Computed values

Compound; Symmetry; Functional; Result; observed
YSc₂ZrO; P4/mmm; DFT-r2SCAN; net magnetic moment μ 0.21 μB/atom; -
MgAmSi₂O₆; C2/c; r²SCAN shifted to the HSE06 gap; "n(0) 1.81; high-frequency relative permittivity 3.28; index of refraction n for 589 nm light 1.86; long-wavelength Δn 0.026; birefringence (λ = 589 nm) 0.027; absorption threshold for vertical transitions at α = 1 μm⁻¹ 3.35 eV"; -
Ba2SrMoO6; C2/m; r²SCAN shifted to the HSE06 gap; "index of refraction along b at a wavelength of 589 nm 2.18; real part of the refractive index at 589 nm with the electric field 5° off the a axis 2.19; refractive index (589 nm, nearly ⊥ ab plane) 2.20"; -
C11H12O5; P1; r²SCAN+rVV10 shifted to the HSE06 gap; "real part of the refractive index at 589 nm with the electric field 49° off the a axis 1.53; refractive index (589 nm, 38° from c) 1.83; real part of the refractive index at 589 nm with the electric field 51° off the a axis 1.86"; -
MnAuAsO; P4/nmm; DFT-r2SCAN; "NN Mn–O separation 2.05 Å; NN Au–As separation 2.58 Å"; -
Ca₃Mg₁₁; Immm; DFT-r2SCAN; "C44 12.9 GPa; C55 17.3 GPa; C66 19.7 GPa"; -
FrTbTe₂; R3̄m; r²SCAN+rVV10 shifted to the HSE06 gap; "n(0) 2.51; high-frequency relative permittivity 6.29; index of refraction n for 589 nm light 2.83; long-wavelength Δn 0.080; birefringence (λ = 589 nm) 0.143; absorption threshold for vertical transitions at α = 1 μm⁻¹ 2.67 eV"; -
RbTbP₄O₁₂; P2₁/c; DFT-r2SCAN; atomic volume 13.4 Å³ per atom; volume 13.44 Å³/atom (298 K, diffraction)
YNi₂SbO₆; R3; r²SCAN+U; CBM effective mass 0.44 m_0; -
Sc2CoCu; Fm-3m; DFT-r2SCAN; largest sphere-integrated spin magnetic moment 1.35 Bohr magnetons; -
Rb₂AlPu₃O₁₂; R3̄m; DFT-r2SCAN; effective hole mass parallel to the ab plane 28 m_0; -
Mg2MnWO6; P21/c; r²SCAN+U; "average atomic basin volume of magnesium from Bader analysis 5.0 Å^3; average atomic basin volume of manganese from Bader analysis 9.8 Å^3; average atomic basin volume of tungsten from Bader analysis 8.4 Å^3; average atomic basin volume of oxygen from Bader analysis 13.2 Å^3"; -